Simulation summary

Compound & Symmetry & System & Functional & Remark & Result & measured \\
\hline
tetragonal rubidium vanadium fluoride (Rb$_2$VF$_4$) & I4/mmm, no. 139 & under biaxial strain of +1% in the (001) plane & WC & - & largest local magnetic moment (spin contribution) 2.685 μ_B & - \\
wolframite NiWO$_4$ & - & under biaxial strain of +1.5% in the (010) plane & DFT-PBEsol & not the ground state & largest local magnetic moment (spin contribution) 1.535 μ_B; E$_{strain}$ 4.064 meV per atom; average in-plane stress (tensile positive) 4.117 GPa & NiWO4 (P2/c): ordered moment 2.25 μB (for Ni, by neutron diffraction, on a single crystal) \\
hexagonal cesium neodymium sulfide (CsNdS$_2$) & P6$_3$/mmc, no. 194 & +3% biaxial strain in (0001), no Poisson relaxation & DFT (r2SCAN) & - & largest local magnetic moment (spin contribution) 3.029 μ_B; E$_{strain}$ 16.30 meV per atom; average in-plane stress (tensile positive) 2.635 GPa & - \\
hexagonal plutonium chloride (PuCl$_3$) & P6$_3$/m, no. 176 & under biaxial strain of +3% in the (0001) plane & SOGGA & - & largest local magnetic moment (spin contribution) 5.001 μ_B; E$_{strain}$ 6.011 meV per atom; average in-plane stress (tensile positive) 1.328 GPa & - \\
rhombohedral cesium neodymium oxide (CsNdO$_2$) & R$\bar{3}$m, no. 166 & under an applied pressure of 8 GPa & PBE0-1/3 & - & largest local magnetic moment (spin contribution) 2.850 μ_B & - \\
hexagonal Ru-Ag compound RuAg$_3$ & P$\bar{6}$m2, no. 187 & fixed RuRh$_3$ cell & hybrid DFT (HSE06) & doubtful & largest local magnetic moment (spin contribution) 1.213 μ_B & - \\
hexagonal molybdenum vanadium telluride (MoVTe$_4$) & P$\bar{6}$m2, no. 187 & - & revTPSS & - & largest local magnetic moment (spin contribution) 0.990 μ_B & - \\
tetragonal K$_2$MnCl$_4$Br$_2$ & I4/mmm, no. 139 & - & DD-r2SCANH & - & largest local magnetic moment (spin contribution) 3.520 μ_B & - \\
rhombohedral vanadium indium oxide (VInO$_3$) & R$\bar{3}$, no. 148 & - & PBEsol+SOC & - & largest local magnetic moment (spin contribution) 1.801 μ_B; maximum absolute site-resolved orbital moment m$_{orb}$ 0.052 μ_B & - \\
cubic barium ruthenium zinc oxide (Ba$_2$RuZnO$_6$) & Fm$\bar{3}$m, no. 225 & -2% axial strain in the [111] direction & hybrid DFT (HSE06) & not the ground state; doubtful: the cells may be in different spin or electronic states, so their differences needn't come from the stated change & largest local magnetic moment (spin contribution) 1.169 μ_B; E$_{strain}$ -24.17 meV per atom; uniaxial stress (tension positive) -4.431 GPa & - \\
monoclinic cobalt lead iodide (CoPb$_2$I$_6$) & C2/m, no. 12 & - & DFT (LDA) & - & largest local magnetic moment (spin contribution) 2.281 μ_B & - \\
hexagonal indium manganese oxide (InMnO$_3$) & P6$_3$/mmc, no. 194 & under an applied pressure of 3 GPa & hybrid DFT (HSE06) & - & largest local magnetic moment (spin contribution) 3.473 μ_B & InMnO3 (P63cm): ordered moment 3.25 μB (for Mn, at 1.5 K, by neutron diffraction, on a powder) \\
rhombohedral magnesium vanadium chloride (MgVCl$_6$) & R$\bar{3}$, no. 148 & - & hybrid DFT (HSE06) & - & largest local magnetic moment (spin contribution) 1.066 μ_B & - \\
trigonal MoSeTe & P$\bar{3}$m1, no. 164 & fixed ZrSeTe cell & hybrid DFT (HSE06) & - & largest local magnetic moment (spin contribution) 2.199 μ_B & - \\
rhombohedral LaFeO3 & R-3c & -3% uniaxial strain along [0001], other dimensions held & hybrid DFT (HSE06) & - & largest local magnetic moment (spin contribution) 4.172 μ_B & unstrained LaFeO3 (Pnma): ordered moment 4.6 μB (for Fe) \\
tetragonal TmBi$_2$O$_4$Br & P4/mmm, no. 123 & +1.5% biaxial strain in (001), no Poisson relaxation & PBEsol+U & - & largest local magnetic moment (spin contribution) 1.953 μ_B; average in-plane stress (tensile positive) 3.840 GPa & - \\
orthorhombic Hf-Nb-V-In compound Hf$_6$Nb$_2$VIn$_3$ & Cmmm, no. 65 & - & PBEsol+SOC & doubtful & largest local magnetic moment (spin contribution) 0.965 μ_B & - \\
tetragonal potassium cobalt oxide (KCoO$_2$) & P4/nmm, no. 129 & - & hybrid DFT (HSE06) & not the ground state & largest local magnetic moment (spin contribution) 2.925 μ_B & - \\
rhombohedral lead chromium fluoride (PbCrF$_6$) & R$\bar{3}$, no. 148 & fixed PbMoF$_6$ cell & DFT-PBEsol & doubtful & largest local magnetic moment (spin contribution) 1.699 μ_B & - \\
trigonal cesium barium manganese bromide (Cs$_2$BaMnBr$_6$) & P$\bar{3}$m1, no. 164 & - & hybrid DFT (HSE06) & - & largest local magnetic moment (spin contribution) 4.680 μ_B & - \\
GdInO3 & R-3c & - & hybrid DFT (HSE06) & - & largest local magnetic moment (spin contribution) 6.921 μ_B & - \\
monoclinic indium chromium nitride (In$_2$CrN$_3$) & C2/m, no. 12 & - & hybrid DFT (HSE06) & - & largest local magnetic moment (spin contribution) 2.817 μ_B & - \\
ScSbNi2O6 & R3 & - & optB86b-vdW & not the ground state & largest local magnetic moment (spin contribution) 1.554 μ_B & ordered moment 1.72 μB (for Ni, 4 K, neutron powder diffraction) \\
orthorhombic magnesium nickel oxide (MgNiO$_2$) & Pmmm, no. 47 & -1.5% axial strain in the [001] direction & PBEsol+U & - & largest local magnetic moment (spin contribution) 1.711 μ_B & - \\
CrTiSi3C5 & P3m1 & +1% biaxial strain in the (0001) plane & DFT (r2SCAN) & - & largest local magnetic moment (spin contribution) 1.954 μ_B; E$_{strain}$ 3.126 meV per atom; average in-plane stress (tensile positive) 4.450 GPa & - \\
trigonal VInAsF$_6$ & P3, no. 143 & - & N12-SX & - & largest local magnetic moment (spin contribution) 2.687 μ_B & - \\
trigonal lead iron niobium oxide (Pb$_3$FeNb$_2$O$_9$) & P$\bar{3}$m1, no. 164 & - & hybrid DFT (HSE06) & - & largest local magnetic moment (spin contribution) 3.710 μ_B & - \\
rhombohedral ruthenium copper bismuth oxide (RuCuBi$_2$O$_6$) & R3, no. 146 & under an applied pressure of 4 GPa & hybrid DFT (HSE06) & not the ground state & largest local magnetic moment (spin contribution) 1.656 μ_B & - \\
cubic lead iron niobium oxide (Pb$_2$FeNbO$_6$) & Fm$\bar{3}$m, no. 225 & - & WC & not the ground state & largest local magnetic moment (spin contribution) 3.781 μ_B; near-Fermi-level density of states (DOS, window half-width ≈ 0.4 eV) 0.183 states/eV per atom; spin polarization P close to the Fermi level -0.32 % & PbFe0.5Nb0.5O3 (alloy, rhombohedral perovskite, R3): ordered moment 2.55 μB (polycrystal, for Fe, 4.2 K, neutron diffraction) \\
MnZn3Te4 & P-42m & +1.6% biaxial strain in the (110) plane & r2SCAN+rVV10 & - & largest local magnetic moment (spin contribution) 4.530 μ_B & - \\
Na2MnSnBr6 & R3 & - & hybrid DFT (HSE06) & - & largest local magnetic moment (spin contribution) 4.666 μ_B & - \\
orthorhombic vanadium ruthenium iridium oxide (VRuIr$_2$O$_8$) & Immm, no. 71 & - & HSE12s & doubtful & largest local magnetic moment (spin contribution) 1.070 μ_B & - \\